Computed values

| compound | space group | system | observed | theory | atomic volume [Å³ per atom] |
|---|---|---|---|---|---|
| Au₃Cu₅ | Cmmm, orthorhombic | at p = 12 GPa | - | HSE06 | 13.2 |
| CsTlPdS₂ | Cm, monoclinic | - | - | HSEsol | 26.6 |
| NiCd | Pnma, orthorhombic | - | NiCd (Fd-3m): volume = 15.39 Å³/atom (diffraction) | r2SCAN | 14.8 |
| AgAlS2 | R-3m | - | AgAlS2 (P3m1): volume = 18.14 Å³/atom (diffraction) | PBEsol | 19.3 |
| TiZnIn₂ | P4/mmm, tetragonal | - | - | r2SCAN | 18.5 |
| K3AuSe2 | R-3c | - | volume = 34.49 Å³/atom (diffraction) | r2SCAN | 34.9 |
| Ni₂Ga₂Sn | P3̄m1, trigonal | under biaxial strain of -4.5% in the (0001) plane | - | r2SCAN | 14.5 |
| B2 ScPt | - | - | volume = 17.48 Å³/atom (diffraction) | optB88-vdW | 17.9 |
| ordered Zn₀.₅Hg₀.₅Se₀.₂₅Te₀.₇₅ | P3m1, trigonal | - | - | LDA | 29.2 |
| ordered Sn₀.₂Si₀.₄Ge₀.₄ | Cm, monoclinic | - | - | HSE06 | 23.8 |
| Ca₄N₂HI | R3̄m, rhombohedral | - | - | HSE06 | 19.4 |
| ordered Nb₀.₂Ta₀.₈ | I4/mmm, tetragonal | - | - | SevenNet-0 (machine-learned potential) | 18.3 |
| ordered GeS₀.₂₅Se₀.₂₅Te₀.₅ | R3m, rhombohedral | at p = 1.5 GPa | - | r2SCAN | 24.0 |
| Ti8LiPtCu2 | C2/m | - | - | HSE06 | 15.6 |
| WNi₆Zn | P4/mmm, tetragonal | under biaxial strain of +1% in the (001) plane | - | HSE06 | 11.4 |
| hcp Mg | - | ε_[112̄0] = -3.6%, uniaxial | unstrained Mg (P63/mmc): volume = 23.24 Å³/atom (diffraction) | r2SCAN | 22.2 |